In experiments on unstrained ZnO (P63mc), the band gap is 3.37 eV (powder, 10 K, photoluminescence). Within WC, wurtzite ZnO (P63mc) (-0.8% biaxial strain in the (10-10) plane) is found to have a theoretical Eg of 0.7 eV. Within DD-PBE0, macedonite (PbTiO₃) is found to have a theoretical Eg of 2.9 eV. AgCuMgSnTe₄ (I-4) was studied in HSE06, where its theoretical Eg equals 0.9 eV. Within PBE0@PBE, vacancy-ordered double perovskite Rb2SnBr6 (Fm-3m) (+1.5% biaxial strain in the (001) plane) is found to have a theoretical Eg of 3.1 eV. Experimentally, unstrained Sb2SeTe2 (R-3m) has a band gap of 0.34 eV (296 K, optical transmission). tetradymite-type Sb₂SeTe₂ (applied [1-100]–[0001] shear of +2.25%) was studied in optPBE-vdW (remark: doubtful: the gap is so narrow that the bands may be crossed or inverted), where its theoretical Eg equals 0.1 eV. CaFeCoSiP (Imm2) was studied in PBEsol+DMFT, where its theoretical Eg equals 0.0 eV. Within vdW-DF2, LaYSbC₂ (I4mm) (cell parameters taken from LaYSbO₂) is found to have a theoretical Eg of 0.0 eV. Ga3AlP4 (P-4m2) was studied in optB88-vdW, where its theoretical Eg equals 1.6 eV. Pb3SnSeTe3 (P4/mmm) (+3% biaxial strain in the (001) plane, other dimensions held) was studied in HISS+SOC, where its theoretical Eg equals 0.3 eV. ZrTi₄VN₆ (R3) was studied in HISS, where its theoretical Eg equals 0.0 eV. Mn2RuC6As6 (P-31m) was studied in PBEsol+SOC, where its theoretical Eg equals 0.0 eV. RaCaSeTe (R3m) was studied in DD-r²SCANH, where its theoretical Eg equals 3.0 eV.